LaZn4 in I4/mmm, tetragonal
functional: PET-OMat-S (machine-learned potential)
volume per atom: 20 Å^3/atom
experiment: LaZn4 (Cmcm): volume = 20.01 Å³/atom (296 K, diffraction)

La3N2Se in C2/m, monoclinic
functional: MACE-MPA-0 (machine-learned potential)
ω_max(Γ) of the simulation cell: 307.4 cm-1

YRhIn2 in Cmcm, orthorhombic, -0.8% biaxial strain in the (100) plane
functional: r2SCAN meta-GGA
lowest zone-center optical phonon frequency (negative if imaginary): 80.38 cm-1

NiZn2Si in I-4m2, on the lattice of NiCu2Si
functional: PET-OMat-S (machine-learned potential)
lowest zone-center optical phonon frequency (negative if imaginary): 181.7 cm-1